First-principles data

Cs4NiPdSbP3 (P21/m); DFT (r2SCAN); ΔEf: -0.59 eV atom⁻¹
Cs3 Ga1 K3 Sb3 (P63/mmc); DFT (r2SCAN); principal EFG component Vzz at Ga: 12.06 10²¹ V/m²; field-gradient asymmetry (Vxx − Vyy)/Vzz at the Ga nucleus: 0.00; ⁶⁹Ga NQR frequency: 24.93 MHz; Ga-69 QCC: 49.86 MHz
Ge1 O4 Pd1 (P2/m); DFT (r2SCAN); r2SCAN full-QHA average linear CTE at room temperature: 6.5 10⁻⁶/K; r²SCAN fraction of the positive part of CTE(300 K) compensated by modes with γi < 0: 0.00 %
ordered Si3Sb1.5As0.5(0001) slab (R3m); r2SCAN+rVV10; surface energy: 0.13 J/m²
Na1 Ni2 O4 (Pmmn); r2SCAN+U; shear modulus G: 46 GPa; modulus of elasticity: 118 GPa
Ag3 As4 Cs1 Hg2 Se12 Sn1 (P-42c); r2SCAN+rVV10; shear modulus G: 10 GPa; modulus of elasticity: 27 GPa
Li3P (Fm-3m); r2SCAN+rVV10; bulk elastic modulus: 47 GPa [measured: Li3P (hexagonal Na3As-type, P63/mmc): bulk modulus 30 GPa (powder, 300 K, XRD pressure-volume data)]
ordered In0.5Ga0.5(101) slab (P4/mmm); r2SCAN+rVV10; surface energy: 0.55 J/m²
platinum disulfide (P-3m1); hybrid DFT (HSE06); theoretical bandgap: 0.58 eV [measured: band gap 0.7 eV (powder, quoted from Hulliger)]
Hf1 Mg4 O12 W2 (R-3); DFT (r2SCAN); magnetization M: 0.00 μB/atom
La1 N1 O1 Zn1 (R3m); hybrid DFT (HSE06); theoretical minimum direct band gap: 3.58 eV; density: 5.12 g cm⁻³; ΔE vs. competing phases: 179 meV/atom
Cr1 Ga1 O6 Te1 (P42nm); r2SCAN+U; ΔEf: -1.84 eV atom⁻¹